Calculations on ordered W0.5Mo0.5SSe [Cm] (ε = +1.6% along [010], all other strain components zero) with GGA-PBE yield a theoretical Eg of 0.7 eV. In the lab, W0.5Mo0.5SSe (alloy, P63/mmc) shows an optical gap of 1.74 eV (nanostructure, UV-Vis absorbance).
Calculations on ordered CuAl0.5Ga0.5O2 [P-3m1] with B3PW91 yield a theoretical lowest direct band-gap energy E_dir of 4.061 eV.
Calculations on an isolated sheet of WVS2Te2 (ε_biax = +3% in plane) with GGA-PBE yield a magnetic moment per atom of 0.0 Bohr magnetons per atom.
Calculations on DyCoSi4 [Pbam] with GGA-PBE yield a unit cell dimension a of 7.210 angstrom, a lattice parameter b of 16.09 angstrom and a c lattice constant of 3.607 angstrom.
With r2SCAN meta-GGA, we obtain for Hf2Zr3TaN6 [P3m1] (-4.5% (0001) biaxial strain) a unit cell dimension a of 2.986 angstrom, a c lattice constant of 16.87 angstrom, a mass density of 11.42 g/cc, a nearest-neighbor distance averaged over all atoms of 2.205 angstrom, a smallest first-neighbour distance of nitrogen of 2.181 angstrom and a maximum distance from N to its first-shell neighbors of 2.283 angstrom.
With SevenNet-0 (machine-learned potential), we obtain for CdZn5S3Se3 [Cm] (-0.5% (001) biaxial strain) a V/N of 23 A^3/atom.
Calculations on SnCdO2 [P4mm] with r2SCAN+D3(BJ) yield a directional harmonic mean hole mass ⟨1/mh*⟩⁻¹ of 0.734 m0.
Calculations on NbMnSi [P-62m] with GGA-PBEsol yield an average DOS within approximately ±0.2 eV of the Fermi level of 0.676 states/eV per atom, a spin polarisation of the electronic states near the Fermi level of 40.62 % and a largest on-site spin moment of 0.681 μB.